First-principles data

| Compound | Space group | System | measured | Theory | Result |
|---|---|---|---|---|---|
| La2MgRuO6 | P21/c | - | - | r2SCAN | atomic volume 12 Å³/atom |
| Y5Pd4 | Cmcm | - | - | r2SCAN | net spin moment 0.0 μ_B/atom |
| Cs3Sr2Br2Cl5 | I4/mmm | - | - | r2SCAN0 | calculated VBM–CBM gap 6.8 eV |
| alpha-Mg3Bi2 | P-3m1 | - | - | r2SCAN | net spin moment 0.0 μ_B/atom |
| Rb3CdAsBr2 | R3m | - | - | r2SCAN | atomic volume 37 Å³/atom |
| yavapaiite (potassium iron(III) sulfate) | - | - | - | r2SCAN+U | net spin moment 0.0 μ_B/atom |
| CaCdB2O5 | Pc | - | - | r2SCAN | ε_∞ (r2SCAN) 3.07 |
| TaVF7 | R3 | - | - | r2SCAN+U | E_f -3.3 eV per atom |
| RbYSe2 | R-3m | - | - | r2SCAN+rVV10 | mass per unit volume 4.57 g/cc; decomposition energy (negative if stable) -173 meV per atom; atomization energy per atom 4.69 eV per atom |
| NaCl-type copper(I) chloride | - | - | CuCl (F-43m): band gap = 3.4 eV (0 K) | HSE06 | calculated VBM–CBM gap 2.4 eV |
| cerium oxychloride | P4/nmm | - | volume = 19.08 Å³/atom (diffraction) | r2SCAN+U | atomic volume 19 Å³/atom |
| Gd9O3N7 | R3m | - | - | the learned potential PET-OMATPES, at its own relaxed structure and not DFT's | volume V after geometry optimisation with a machine-learned force field 15.36 Å³/atom; formation energy ΔE_f with structures relaxed and evaluated by a machine-learned interatomic potential -2.251 eV per atom; energy relative to competing phases from a machine-learning potential at its own optimized geometries 61 meV per atom |
| K3As7 | R3m | - | - | r2SCAN+rVV10 | calculated VBM–CBM gap 1.1 eV |
| CeMnC | P42/mmc | - | - | r2SCAN | atomic volume 17 Å³/atom |
| lead indium tantalate | Fm-3m | - | - | r2SCAN | ε_∞ (r2SCAN) 5.94 |
| KIr3Te6 | R-3 | no spin | - | r2SCAN+rVV10 | E_f -0.4 eV per atom |
| Cs3Pd2P4 | Amm2 | - | - | r2SCAN | atomic volume 36 Å³/atom |
| TiMn2Pt3Sb3 | C222 | - | - | r2SCAN | mass per unit volume 10.17 g/cc; decomposition energy (negative if stable) 0 meV per atom; atomization energy per atom 4.69 eV per atom; DOS at E_F 0.17 per eV per atom |
| RbReF6 | R-3m | - | - | r2SCAN | atomic volume 17 Å³/atom |
| MnTaO3F3 | R3 | - | - | r2SCAN+U | calculated VBM–CBM gap 2.2 eV |
| ScTiNi2Ga2 | P63/mmc | - | - | r2SCAN | calculated VBM–CBM gap 0.0 eV |
| rubidium cyanate | Cm | - | - | DD-r2SCANH with spin-orbit coupling | calculated VBM–CBM gap 8.4 eV |
| ThIr2In | P63/mmc | - | - | r2SCAN | E_f -0.7 eV per atom |
| Ca2CoFeO5 | Pmc21 | - | - | r2SCAN | largest site-resolved magnetic moment 3.52 μ_B; spontaneous magnetization 0.00 T; FM stabilisation energy against the most favourable competing order -175 meV per magnetic atom |
| CsB2F7 | P1 | - | - | r2SCAN0 | net spin moment 0.0 μ_B/atom |
| CsTlO2 | R-3m | - | - | r2SCAN | net spin moment 0.0 μ_B/atom |
| MnVF4 | Cmmm | - | - | r2SCAN+U | largest site-resolved magnetic moment 4.27 μ_B; spontaneous magnetization 0.30 T; FM stabilisation energy against the most favourable competing order -9 meV per magnetic atom |
| NaNi2GeO6 | Cmcm | - | - | r2SCAN+rVV10 | E_f -1.4 eV per atom |
| corundum-type cobalt(III) oxide | - | - | Co2O3 (phase not stated): density = 5.18 g/cm³ (given as specific gravity) | r2SCAN+U | mass per unit volume 6.49 g/cc; decomposition energy (negative if stable) 44 meV per atom |
| defect chalcopyrite HgAl2S4 | - | wavelength: 2090 | - | at 2090 nm, r2SCAN carried to HSE06's gap by Miller's rule | largest effective NLO coefficient among phase-matching directions at 2090 nm 10.81 pm/V; NLO FOM d²/n³ (phase-matched, 2090 nm) 10.658 pm²/V²; powder SHG coefficient at 2090 nm 9.66 pm/V; d_max at 2090 nm for E(2ω) ∥ E(ω) 13.20 pm/V |
| Re2Be4C3 | P63/mmc | - | - | r2SCAN | mass per unit volume 9.91 g/cc; decomposition energy (negative if stable) 257 meV per atom; atomization energy per atom 5.92 eV per atom; DOS at E_F 0.25 per eV per atom |
| LiCr2AsO6 | R3 | element: Li | - | r2SCAN+U | avg. E_bind of Li in the lattice 4.79 eV per atom; average potential vs. Li metal for complete Li removal 4.79 V; volume change upon lithium uptake relative to the lithium-free structure 2.6 %; energy above the convex hull of competing phases for the host emptied of all lithium 186 meV per atom; average voltage for complete lithium deintercalation 4.79 V |